Calculations on CdZn2O3 [Cmc21, #36] with r²SCAN yield a V/N of 13.1 Å3/atom.
Calculations on Sr5Sn2P6 [Pbam, #55] with r²SCAN+rVV10 yield a V/N of 26.8 Å3/atom.
Calculations on NaSbS2 [C2/m, #12] with HSE06+D3 yield a V/N of 21.6 Å3/atom. Experiment gives NaSbS2 (P-1) a volume of 23.95 Å³/atom (diffraction).
Calculations on CrTi3Te6 [R-3, #148] with r²SCAN yield a V/N of 26.2 Å3/atom.
Calculations on WMo2O6 [P21/c] with HSE06 yield a V/N of 10.9 Å3/atom.
Calculations on Y4BiTe3 [I4/mmm, #139] with r²SCAN+D4 yield a V/N of 29.6 Å3/atom.
Calculations on Na2Ga5Ge3 [P-4m2, #115] with r²SCAN yield a V/N of 20.5 Å3/atom.
Calculations on Cu2HgGeTe2Se2 [C2, #5] with HSE06 yield a V/N of 26.1 Å3/atom.
With r²SCAN, we obtain for Mg8Ga [I4/mmm, #139] a V/N of 21.4 Å3/atom.
Calculations on Ruddlesden–Popper Sr3V2O7 [I4/mmm] with r²SCAN+U yield a V/N of 12.6 Å3/atom.
With r²SCAN+U, we obtain for BaPr3Ni2O8 [Amm2, #38] a V/N of 13.4 Å3/atom.
Calculations on Y4CoCu3 [Pm] with r²SCAN yield a V/N of 21.2 Å3/atom.
With r²SCAN+rVV10, we obtain for Hf3Ir [I-42m] a V/N of 19.9 Å3/atom.
Calculations on Ruddlesden–Popper Ba3Sn2O7 with HSE06 yield a V/N of 15.3 Å3/atom.
With r²SCAN, we obtain for BaSrNi2O6 [P-6m2, #187] a V/N of 12.6 Å3/atom.
Calculations on GdYV2O8 [I-4m2, #119] with r²SCAN+U yield a V/N of 13.5 Å3/atom.